According to CAM-B3LYP, CsAs4N3O6 (space group P6/mmm) (+1.8% shear strain between [1-100] and [11-20]) has a calculated smallest direct gap of 7.511 eV.

At the CAM-B3LYP level, ScGa2BN4 (space group R3m, #160) (cell parameters taken from ScAl2BN4) shows a calculated smallest direct gap of 7.297 eV.

At the HSE06 level, Cu2HfS2Se (space group C2/m) shows a calculated smallest direct gap of 1.752 eV.

According to r2SCAN, K3In2Br5 (space group I4/mmm, #139) ((100) biaxial strain, ε = -3.6%) has a calculated smallest direct gap of 1.784 eV.

According to HSE06, MgNbOsAl (space group F-43m) has a calculated smallest direct gap of 1.581 eV.

At the HLE17 level, Na3LaCl6 (space group R3) (remark: doubtful) shows a calculated smallest direct gap of 2.739 eV.

According to evGW0@r2SCAN, a freestanding sheet of Ga2TeSe has a calculated smallest direct gap of 3.002 eV.

At the r2SCANh level, wurtz-stannite Cu2ZnGeSe4 ((100) biaxial strain, ε = -0.8%) shows a calculated smallest direct gap of 0.864 eV. When unstrained Cu2ZnGeSe4 (I-4) is measured, the band gap is 1.38 eV (powder, diffuse reflectance).

According to PBEsol+D3(BJ), MgPb2Zn3Te6 (space group P3m1, #156) (cell parameters taken from MgHg2Zn3Te6) has a calculated smallest direct gap of 0.749 eV.

At the PBEsol level, MgLi2SnS4 (space group P-42m, #111) shows a calculated smallest direct gap of 1.754 eV.

At the WC level, MgZn5Se2Te4 (space group P3m1, #156) (+0.75% [1-100] uniaxial strain) shows a calculated smallest direct gap of 0.802 eV.

According to HSE06, Cs2PbF2Br2Cl2 (space group Fmmm) has a calculated smallest direct gap of 2.746 eV.

At the MS0 level, Al8Sb7As (space group Fmm2) shows a calculated smallest direct gap of 1.603 eV.

At the HSE06 level, SrPbSn2O6 (space group I-42m, #121) ((100) biaxial strain, ε = +1.5%) shows a calculated smallest direct gap of 3.427 eV, a median energy of the optical transitions of 8.932 eV, an energy relative to the unstrained cell of 5.244 meV/atom and a mean in-plane stress, positive in tension of 4.319 GPa.

According to BLYP, BaCdBiF (space group P4/nmm, #129) (cell parameters taken from BaMgBiF) has a calculated smallest direct gap of 0.201 eV.

According to HSE06@PBE, YAuO2 (space group P63/mmc) (+1.5% uniaxial strain along [11-20]) has a calculated smallest direct gap of 3.405 eV.

According to r2SCAN+D3(BJ), alpha-HgS (+1.5% [1-100]/[11-20] shear strain) has a calculated smallest direct gap of 1.715 eV. When unstrained HgS (hexagonal, P3121) is measured, the band gap is 2.0 eV (300 K).

According to HSE06, AuCuO (space group P21/m) has a calculated smallest direct gap of 1.491 eV.

At the PBEsol level, Al3BAs3Sb (space group Amm2, #38) (-3% [001] uniaxial strain) shows a calculated smallest direct gap of 0.682 eV.

According to HSE06+D3(BJ), Ta2PdS6 (space group C2/m, #12) (+1.5% biaxial (001) strain at constant perpendicular cell length) has a calculated smallest direct gap of 0.874 eV.

At the r2SCAN+D3(BJ) level, Ba2TeSeS2 (space group Pm, #6) shows a calculated smallest direct gap of 0.922 eV.

At the HSE06+D3(BJ) level, CdIn2S4 (space group R3m, #160) shows a calculated smallest direct gap of 0.425 eV. In the lab, CdIn2S4 (Fd-3m) shows a smallest direct gap of 2.5 eV (300 K, reflectivity).

At the r2SCAN+rVV10 level, MgGeO3 (space group R32) shows a calculated smallest direct gap of 3.985 eV. Measurements on MgGeO3 (Pbca) find an optical gap of 5.68 eV (polycrystal, 295 K, diffuse reflectance).

According to vdW-DF-C09, Mg2Hg2ZnTe5 (space group I-4m2, #119) has a calculated smallest direct gap of 0.670 eV.